According to RPBE, tetragonal Zr$_4$CuP (P4/mcc) (compare: mixture) has a RPBE equilibrium volume of 19.34 Å3/atom and a formation energy computed using the RPBE functional of -0.560 eV atom⁻¹.
According to RPBE, orthorhombic ordered Hf$_{0.5}$Ti$_{0.5}$O$_2$ (P2$_1$2$_1$2) (compare: mixture) has a RPBE equilibrium volume of 11.77 Å3/atom and a formation energy computed using the RPBE functional of -3.028 eV atom⁻¹. In experiments on HfTiO4 (orthorhombic alpha-PbO2 type, disordered, Pbcn), the formation enthalpy is -2034 kJ/mol, or -3.513 eV/atom (powder, 298 K, oxide-melt solution calorimetry with tabulated oxide enthalpies).